First-principles data

## V₆PdPt intermetallic [Pm3̄, #200], (1,1) superlattice
GGA-PBEsol results
K0: 228 GPa

## Sb₂SSe₂, two-dimensional crystal
optB88-vdW results
ionization energy: 5.71 eV

## NbSiAs [P4/nmm, #129]
GGA-PBEsol results
theoretical band gap Eg: 0.00 eV
expt.: band gap 0 eV (a metal, no gap)

## CuAuS2F2 [P2/m], 1 + 1 superlattice
DFT-LDA results
V/N: 15.5 Å³ per atom

## InCuSeS [Pm, #6], (2,2) superlattice
GGA-PBEsol results
K0: 69 GPa

## Hf₄Co₂NiPt intermetallic [Pm, #6], (1,1) superlattice
r²SCAN results
V/N: 16.4 Å³ per atom

## francium cadmium arsenide FrCdAs [P6̄m2, #187]
PET-MAD-S 1.6 (machine-learned potential) results
K0: 27 GPa

## yttrium silver oxide YAgO₂ [P6₃/mmc, #194]
HSE results
V/N: 16.5 Å³ per atom